Computed values

crystal & space group & method & shear modulus [GPa] & Young's modulus [GPa] & Poisson ratio & density [g/cm³] & hydrostatic bulk modulus [GPa] & universal anisotropy index & experiment \\
\hline
trigonal Cs$_3$As$_2$Cl$_9$ & P-3m1 & r2SCAN+rVV10 & 10.5 & 26.3 & 0.25 & 3.49 & 17.2 & 0.16 & - \\
BaV10O17 & C2/c & r2SCAN+U & 89.7 & 230 & 0.28 & 5.03 & 175 & 0.19 & - \\
B2 rubidium iodide & - & r2SCAN+rVV10 & 9.4 & 23.5 & 0.25 & 4.23 & 15.6 & 0.41 & bulk modulus = 10.1 GPa (CsCl structure, high-pressure phase, equation-of-state fit extrapolated to zero pressure, high-pressure X-ray diffraction); RbI (Fm-3m): shear modulus = 5 GPa, Young's modulus = 13 GPa (polycrystal, 298 K), Poisson's ratio = 0.303 (isotropic average of measured elastic constants); RbI (cubic, Fm-3m): density = 3.55 g/cm³ (298 K) \\
monoclinic Ir$_8$Fe$_3$ & C2/m & r2SCAN & 163 & 415 & 0.27 & 18.8 & 303 & 0.46 & - \\
tetragonal holmium nickel borocarbide & I4/mmm & r2SCAN & 82.4 & 217 & 0.32 & 8.23 & 199 & 0.46 & bulk modulus = 199 GPa (298 K, compression under pressure) \\
MoSi2-type ZnTi$_2$ & - & r2SCAN & 59.8 & 154 & 0.29 & 5.55 & 122 & 3.7 & - \\
rhombohedral Zr$_3$CoS$_6$ & R-3 & r2SCAN & 44.2 & 109 & 0.23 & 4.40 & 66.7 & 0.55 & - \\
orthorhombic IrHfGe & Pnma & r2SCAN & 95.8 & 250 & 0.30 & 14.9 & 210 & 0.07 & - \\
monoclinic TiMnSe$_3$ & P2$_1$/m & r2SCAN+rVV10 & 21.3 & 53.9 & 0.26 & 5.18 & 35.0 & 1.3 & - \\
tetragonal AgPdZr & I4mm & r2SCAN & 51.8 & 139 & 0.34 & 9.41 & 143 & 1.7 & - \\
triclinic C$_{26}$H$_{48}$Cl$_2$P$_2$Pd & P1 & r2SCAN+rVV10 & 5.6 & 14.6 & 0.30 & 1.50 & 12.3 & 0.60 & - \\
hexagonal SnZr$_4$AsN$_2$ & P-6m2 & r2SCAN & 88.9 & 225 & 0.27 & 7.32 & 160 & 0.21 & - \\
orthorhombic PtUGe & Pnma & r2SCAN & 52.3 & 137 & 0.31 & 13.9 & 113 & 0.42 & - \\
orthorhombic Cu$_5$Pd$_5$La$_2$ & Pmmm & r2SCAN & 46.9 & 125 & 0.33 & 9.24 & 126 & 0.17 & - \\
monoclinic Al$_2$Pt$_4$La$_3$ & C2/m & r2SCAN & 15.8 & 44.8 & 0.42 & 10.3 & 92.1 & 3.0 & - \\
cubic TlSm & Pm-3m & r2SCAN & 19.0 & 51.6 & 0.36 & 10.4 & 60.1 & 3.5 & - \\
cubic CdCu$_2$Zr & Fm-3m & r2SCAN & 57.9 & 151 & 0.30 & 8.58 & 127 & 0.93 & - \\
AgAlGe2O6 & C2/c & r2SCAN & 23.8 & 62.6 & 0.32 & 4.54 & 46.7 & 2.0 & - \\
tetragonal Hf$_4$Ba$_5$S$_{13}$ & I4/mmm & r2SCAN+rVV10 & 40.6 & 103 & 0.27 & 5.39 & 74.5 & 0.47 & - \\
monoclinic V$_3$Te$_2$Se$_2$ & C2/m & r2SCAN & 43.1 & 104 & 0.21 & 6.07 & 58.3 & 0.27 & - \\
LiMo2O5(AsO4) & Pmmn & r2SCAN & 23.3 & 61.6 & 0.32 & 3.77 & 55.5 & 2.4 & - \\
Y3IrPtIn3 & #174 & r2SCAN & 38.5 & 101 & 0.31 & 8.96 & 88.7 & 0.38 & - \\
orthorhombic Al$_8$RhCo$_2$ & Immm & r2SCAN & 75.1 & 192 & 0.28 & 4.78 & 142 & 0.85 & - \\
triclinic RhP$_3$O$_9$ & P-1 & r2SCAN & 32.6 & 69.5 & 0.07 & 3.13 & 23.2 & 2.3 & - \\